Simulation summary

Q: What does DFT (PBE) give for LiCrS2 (space group P-3m1, trigonal) (remark: not the ground state)?
A: The volume per atom is 16.0 Å³/atom.
In experiments on it, the volume is 15.57 Å³/atom (diffraction).

Task: estimate the DFT (PBEsol) result for In5AlAs4P2 (space group Pmm2).
Answer: volume per atom 26.3 Å³/atom

Q: What does PET-MAD-S 1.6 (machine-learned potential) give for IrAgCuIn (space group Pmmm, orthorhombic) (-1.5% equibiaxial strain in (001))?
A: The volume per atom is 15.4 Å³/atom.

Q: What does DFT (r2SCAN) give for TaC (space group P63mc)?
A: The volume per atom is 13.9 Å³/atom.
As measured, TaC (Fm-3m) has a volume of 11.04 Å³/atom (diffraction).